crystal, space group, case, method, volume [Å³/atom], observed
MnFe₆Co, "P4/mmm, tetragonal", +1.5% uniaxial strain parallel to [001], MEAM (force field), 12, -
ZrPt₇, "Fm-3m, cubic", +3% uniaxial strain parallel to [111], r²SCAN, 16, -
orthorhombic RuB₂, -, -, SG4, 9, volume 8.97 Å³/atom (diffraction)
Ac₂La₄O₈IBr, "I4/mmm, tetragonal", -, MACE-MPA-0+D3(BJ) (machine-learned potential), 20, -
C₂₀H₈I₂Mn₂O₈S₂, "P-1, triclinic", -, LDA, 13, -
Bi2Sb2Se3, R-3m, -, vdW-DF-C09, 29, -
NiPtIn₃, "P2/m, monoclinic", -, PBEsol, 19, -
CuLuTe₂, "R-3m, rhombohedral", -, HSE06, 26, -